crystal & space group & case & theory & remark & result & experimental value \\
\hline
VCoGe & I4mm & - & PBEsol & without LO-TO splitting & highest zone-center phonon 300 cm-1 & - \\
Co2Al3 & I4/mmm & - & revTPSS & - & volume 12.1 Å³/atom & - \\
MnFe3C4 & Pmm2 & - & r2SCAN & - & density of states within about 0.2 eV of the Fermi level 0.574 states/eV per atom & - \\
Mn3Pd & Imm2 & - & PBEsol & - & formation energy 0.13 eV/atom & - \\
AgZnGa2 & Cmcm & - & r2SCAN & - & density of states within about 0.2 eV of the Fermi level 0.277 states/eV per atom & - \\
Co5Cu4 & I4/mmm & - & WC & - & magnetic moment 0.93 μB/atom & - \\
C8H10N14O4 & P-1 & - & rVV10 & - & hole mass (harmonic mean over directions) 2.027 m_e & - \\
Na2AlFeO4 & P2/m & - & PBEsol & - & formation energy -2.01 eV/atom & - \\
HgZn4S2Te3 & R3m & -1% (0001) biaxial strain & PET-OMAD-S (machine-learned potential) & - & volume 25.1 Å³/atom & - \\
VFe3 & Pm-3m & - & LDA & - & bulk modulus 303 GPa & - \\
Mg2Ga & P-62c & at 8 GPa & HSE06 & - & computed band gap 0.00 eV & - \\
ordered BaZn0.5Cd0.5 & Imm2 & - & LDA & doubtful: it relaxed to a cell whose proportions differ from the given one's by over 8% & volume 29.8 Å³/atom & - \\
Ti6TaAl5 & P2/m & - & r2SCAN+rVV10 & - & density of states within about 0.4 eV of the Fermi level 0.772 states/eV per atom & - \\
Sr2CaRuO6 & I4/m & -0.8% (001) biaxial strain & LDA & - & volume 12.7 Å³/atom & - \\
NbV4Ir & F-43m & - & PBEsol & without LO-TO splitting & highest zone-center phonon 420 cm-1 & - \\
MoNi9Bi2 & P4/mmm & - & MACE-MPA-0 (machine-learned potential) & - & volume 13.3 Å³/atom & - \\
Ta4VPd & Amm2 & +1% uniaxial strain along [100] & r2SCAN & - & volume 16.8 Å³/atom & - \\
A15 Ti3Ir & - & -1% uniaxial strain parallel to [001] & LDA & - & volume 14.8 Å³/atom & unstrained Ti3Ir (Pm-3n): volume 15.64 Å³/atom (diffraction) \\
Ag4Cl2IBr & C2 & - & HSE06 & - & lattice constant a 8.831 Å; lattice constant b 12.53 Å; lattice constant c 6.243 Å; density 4.821 g/cm³; mean distance to the nearest neighbour 2.672 Å & - \\
Nb2Rh2In & I4/mmm & - & r2SCAN+D3(BJ)-ATM & - & volume 16.6 Å³/atom & - \\
CaAt2 & P-3m1 & - & MS1 & - & hole mass (harmonic mean over directions) 0.660 m_e & - \\
Ta3Cr2Mo4 & P-3m1 & +2.25% axial strain along [1-100] at fixed cross-section & optPBE-vdW & - & density of states within about 0.2 eV of the Fermi level 0.621 states/eV per atom & - \\
CsYCl2Br2 & R3m & - & PET-OMat-S (machine-learned potential) & - & elastic constant C11 -7.41 GPa; elastic constant C12 59.03 GPa; elastic constant C13 14.32 GPa; elastic constant C33 28.63 GPa; elastic constant C44 11.56 GPa & - \\
Pd3Co3Ni & I4mm & - & PBEsol & - & density 10.68 g/cm³; mean distance to the nearest neighbour 2.493 Å; lattice constant a 2.625 Å; lattice constant c 25.02 Å; mean distance from the Pd site to its first shell of neighbours 2.759 Å & - \\
TiPdNi2Ge2 & P4mm & - & r2SCAN & - & bulk modulus 160 GPa & - \\
C38H40Cl6N6O2S2 & P-1 & - & mBEEF & doubtful & electron effective mass 1.20 m_e & - \\
WMn2B4 & Immm & +4.5% (010) biaxial strain & PBEsol & - & lattice constant a 3.134 Å; lattice constant b 2.974 Å; lattice constant c 13.33 Å; density 9.008 g/cm³; mean distance to the nearest neighbour 2.009 Å; shortest distance from W to its first shell of neighbours 2.363 Å & - \\
NaLa2TlS4 & P2/m & - & PBE0 & - & computed band gap 3.10 eV & - \\
HfSiO4 & F-43m & +1.2% uniaxial strain parallel to [110] & r2SCAN & - & energy relative to the unstrained cell 0.700 meV/atom; uniaxial stress, positive in tension 0.819 GPa & - \\
orthorhombic CsPbBr3 & - & - & HSE06 & - & lattice constant a 9.995 Å; lattice constant b 4.634 Å; lattice constant c 17.07 Å; density 4.870 g/cm³; mean distance to the nearest neighbour 3.125 Å; shortest distance from Pb to another atom 2.869 Å & a = 5.874 Å (perovskite, on the paper's own axes), density 4.86 g/cm³ (orthorhombic) \\
CaScAu & P-62m & - & PBEsol & - & formation energy -0.37 eV/atom & - \\
MnFe6 & C2/m & - & HSE06 & not the ground state; doubtful: it relaxed to a cell whose proportions differ from the given one's by over 8% & volume 13.3 Å³/atom & - \\